Task: estimate the LDA result for Al5P4As (R3m).
Answer: lattice constant a 3.877 Å, lattice constant c 47.48 Å, density 2.690 g/cm³, mean distance to the nearest neighbour 2.363 Å and shortest distance between two atoms 2.356 Å

Q: What does GGA-PBE give for defect chalcopyrite zinc indium telluride (-1.6% biaxial strain in the (001) plane)?
A: The lattice constant a is 6.149 Å and the lattice constant c is 12.81 Å.
As measured, unstrained ZnIn2Te4 (defect chalcopyrite, I-4) has a = 6.122, c = 12.24 Å (298 K).

Q: What does GGA-PBEsol give for Heusler TiFe2Sn (Fm-3m)?
A: The lattice constant a is 5.960 Å.
In experiments on TiFe2Sn (Fm-3m), a = 6.065 Å (L2_1 full Heusler, 300 K, synchrotron powder XRD).

Q: What does GGA-PBEsol give for Sc2InN3 (P-3m1)?
A: The lattice constant a is 3.222 Å, the lattice constant c is 7.779 Å, the density is 5.860 g/cm³, the mean distance to the nearest neighbour is 2.250 Å and the shortest distance between two atoms is 2.231 Å.

Task: estimate the GGA-PBE result for a Sb atom occupying a Si lattice site (site 2 of 2) in 4H-silicon carbide (1 in every 16 substituted).
Answer: lattice constant a 3.128 Å, lattice constant c 10.21 Å, mean distance from the doped site to its 4 nearest neighbours 2.079 Å and change in volume per atom 3.095 %

Task: estimate the GGA-PBEsol result for BAlAs2 (P3m1).
Answer: lattice constant a 3.660 Å, lattice constant c 6.245 Å, density 4.301 g/cm³, mean distance to the nearest neighbour 2.183 Å and mean distance from B to its 4 nearest neighbours 2.180 Å

Q: What does GGA-PBEsol give for a Ge atom occupying a Si lattice site (site 1 of 4) in NbZrTi2Si4 (Pm) (25% Ge-doped)?
A: The lattice constant a is 5.099 Å, the lattice constant b is 3.689 Å, the lattice constant c is 6.653 Å, the mean distance from the doped site to its 9 nearest neighbours is 2.642 Å and the change in volume per atom is 1.825 %.

Q: What does GGA-PBEsol give for a Mn atom occupying a Ti lattice site in Hf2TiC3 (P-3m1) (1 in every 4 substituted)?
A: The lattice constant a is 3.187 Å, the lattice constant c is 7.733 Å, the mean distance from the doped site to its 6 nearest neighbours is 2.172 Å and the change in volume per atom is -1.098 %.